Formula, Symmetry, Case, expt., Functional, Remark, Result
polar orthorhombic HfO2(100) surface, Pca21, 7.8 Å thick layer, -, GGA-PBE, doubtful: it includes the strain energy of another functional's geometry, γ_surf 1.26 J m-2
Ta3Mo2, Fmmm, "(010) surface, 6.9 Å film", -, r2SCAN+rVV10, doubtful: it includes the strain energy of another functional's geometry, γ_surf 3.03 J m-2
TaZrSi2, R-3m, "V_Si^0 center, 28-atom supercell, referenced to the pure elements", -, r²SCAN, -, formation enthalpy 1.61 eV
Pt2Mo, -, "(001) surface slab, roughly 12 angstroms thick", -, DFT-LDA, -, DOS near E_F (about ±0.2 eV) 0.849 states/eV per atom
fcc Pt, -, -, -, r2SCAN+D3(BJ), doubtful, DOS near E_F (about ±0.4 eV) 1.430 states/eV per atom
Li3N(11-20) surface, P6/mmm, 12.6 Å thick layer, -, PBE+D3, -, ionization potential 3.62 eV
InSe, R3m, "two-dimensional (2D) nanosheet, thickness of 2 layers", "InSe (R3m): band gap 1.55 eV (nanostructure, 4 layers, 300 K, Photoluminescence)", PBE+D3(BJ), -, theoretical bandgap energy 1.08 eV
GaAlS3, Cc, "(010) surface, 9.6 Å film", -, r²SCAN, doubtful, shortest nearest-neighbor distance 2.185 angstrom
Ge3C, P63mc, -, -, GGA-PBEsol, -, theoretical bandgap energy 0.00 eV
PdPtSe2S2, P21/c, -, -, GGA-PBEsol, -, isotropic shear modulus μ (Hill approximation) 20.72 GPa; aggregate Young's modulus Y (VRH) 52.98 GPa; Voigt-Reuss-Hill Poisson ratio ν_VRH 0.279; polycrystalline longitudinal sound velocity 3.114 km/s; transverse elastic wave velocity in the polycrystal 1.725 km/s
AlInCdO4, Imma, "Ga_Cd center, 1 out of 4", -, SevenNet-0 (machine-learned potential), -, ΔE_sub -0.64 eV
SnGe3Se2Te2, R3m, "Ge_Te^0 center (3-fold site), 32-atom supercell, referenced to the pure elements", -, vdW-DF-cx, doubtful: it includes the strain energy of another functional's geometry, formation enthalpy 1.28 eV